DFT results

FeCoP [Pnma] by MS2 → net magnetic moment μ 0.69 Bohr magnetons per atom
HfPb$_{5}$C$_{3}$Ge$_{3}$ [P3m1], at a pressure of 2 GPa by PBEsol → lattice parameter along the a axis 3.523 Å, unit-cell edge length c 24.06 Å, ρ 9.427 g/cm³, mean NN distance 2.458 Å, shortest Pb nearest-neighbour distance 2.212 Å, maximum first-shell bond length around lead 2.973 Å
TaNb2P3 [Amm2] by PBE (remark: doubtful: it includes the strain energy of another functional's geometry) → formation energy -1.00 eV per atom
Hg$_{2}$AsF [R3m], at a pressure of 4 GPa by PBEsol → theoretical E$_{g}$ 0.00 eV
rock-salt LiF by PBEsol → average high-frequency dielectric constant 2.083, direction-averaged n(0) 1.443, birefringence (n$_{e}$ − n$_{o}$) 0.000 [lab value: electronic permittivity = 1.9 (table mostly at 300 K), refractive index = 1.445 (single crystal, at 193.5 nm)]
ScAl2InO6 [R3] by BLYP (remark: doubtful: it includes the strain energy of another functional's geometry) → formation energy -2.81 eV per atom
InGaAlP$_{3}$ [Imm2], -1% (001) biaxial strain by PBE (remark: without LO-TO splitting) → highest Γ-point phonon frequency 424 cm-1
NaAu$_{4}$Sb$_{2}$ [R$\bar{3}$m] by r2SCAN → V/N 22.8 Å³ per atom
wurtzite InN [P63mc], +2.4% biaxial strain in the (0001) plane by PET-OMat-S (machine-learned potential) (remark: without LO-TO splitting) → highest Γ-point phonon frequency 519 cm-1 [lab value: InN (F-43m): highest zone-centre phonon = 457 cm⁻¹ (film, Raman scattering)]
RbLaS2 [R-3m, rhombohedral], +1% equibiaxial strain in (0001) by PBE (remark: without LO-TO splitting) → highest Γ-point phonon frequency 229 cm-1
CaSnPbCl$_{6}$ [P312] by PBEsol (remark: without LO-TO splitting) → highest Γ-point phonon frequency 234 cm-1
2H-SiC [P63mc], started as wurtzite by vdW-DF-C09 (remark: doubtful: it includes the strain energy of another functional's geometry) → formation energy -0.25 eV per atom [lab value: SiC (β, F-43m): formation enthalpy = -65.27 kJ/mol (298.15 K)]
TiAlSb$_{2}$ [P$\bar{4}$m2] by WC → formation energy 0.13 eV per atom
dolomite-type BaB$_{2}$TiO$_{6}$ by WC → formation energy -2.94 eV per atom
Ti$_{2}$MoPt [Fm$\bar{3}$m] by SCAN → Fermi velocity averaged over the Fermi surface 3.796 10⁵ m/s
ZnSnO$_{3}$ [R3c], -1.2% (0001) biaxial strain by rev-vdW-DF2 → average electron effective mass 0.17 m₀
Ba$_{2}$SrTi$_{3}$O$_{9}$ [Cmmm], +0.5% (001) biaxial strain by MACE-MPA-0 (machine-learned potential) → E(ε) − E(0) 0.629 meV atom⁻¹, mean in-plane normal stress in the tension-positive convention 1.558 GPa
ordered Hf$_{0.25}$Ti$_{0.75}$GeSi [C2] by PET-OMat-S (machine-learned potential) → formation energy -0.45 eV per atom
ordered In$_{0.2}$Ga$_{0.6}$Al$_{0.2}$P [R3m] by PET-OMat-S (machine-learned potential) → compression modulus 73 GPa
K$_{2}$B$_{2}$VO$_{6}$ [R$\bar{3}$m] by r2SCAN → net magnetic moment μ 0.09 Bohr magnetons per atom
tetragonal Ruddlesden–Popper La$_{4}$Ni$_{3}$O$_{10}$, +1.5% uniaxial strain parallel to [001] by PBEsol (remark: doubtful) → max. atomic spin moment m$_{s}$ 0.001 Bohr magnetons
A-type La$_{2}$O$_{3}$, -4.5% (11$\bar{2}$0) biaxial strain by r2SCAN → average high-frequency dielectric constant 4.600, direction-averaged n(0) 2.145 [lab value: unstrained La2O3 (P-3m1): electronic permittivity = 4 (from refractive index squared), refractive index = 2.03 (at 589 nm)]
Sc2GaAlO6 [Cm], -1.5% uniaxial strain along [100] by PBEsol → maximum first-shell bond length around oxygen 2.245 Å, average Poisson strain 0.241 %
Sr$_{2}$HfPbO$_{6}$ [Fm$\bar{3}$m], at a pressure of 1.5 GPa by r2SCAN → V/N 14.3 Å³ per atom
NiCr$_{2}$Se$_{4}$ [Fd$\bar{3}$m], +1.5% axial strain along [001] at fixed cross-section by PBE (remark: doubtful) → N(E) within ~0.4 eV of E$_{F}$ 0.559 states/eV per atom, degree of spin polarisation around E$_{F}$ 57.85 %, max. atomic spin moment m$_{s}$ 2.803 Bohr magnetons, E(ε) − E(0) 1.265 meV atom⁻¹, σ (uniaxial, tension positive) 1.506 GPa
CdHgSeTe [R3m] by HSE06 → theoretical E$_{g}$ 0.17 eV
rock-salt RbH [Fm-3m], -0.75% biaxial strain in the (001) plane by vdW-DF-cx (remark: doubtful: the differences between the cells may be largely numerical noise or rounding) → average electron effective mass 0.44 m₀
rock-salt RbBr [Fm-3m], at 1 GPa by GW (G0W0 from PBE) → theoretical lowest direct bandgap 6.803 eV [lab value: RbBr (rocksalt, Fm-3m) at ambient pressure: band gap = 7.4 eV]
CLYC (Cs$_{2}$LiYCl$_{6}$) by PET-OMat-S (machine-learned potential) → V/N 29.9 Å³ per atom [lab value: volume = 28.82 Å³/atom (diffraction)]
Mn2FeNbO6 [R3] by PBE+U → net magnetic moment μ 0.50 Bohr magnetons per atom
Sc$_{5}$Al$_{2}$P$_{7}$ [C2/m], +2% biaxial (010) strain at constant perpendicular cell length by vdW-DF-cx → N(E) within ~0.4 eV of E$_{F}$ 0.167 states/eV per atom, E(ε) − E(0) 10.78 meV atom⁻¹, mean in-plane normal stress in the tension-positive convention 4.566 GPa
ordered Sn$_{0.125}$Si$_{0.875}$ [I$\bar{4}$2m] by LDA → V/N 21.4 Å³ per atom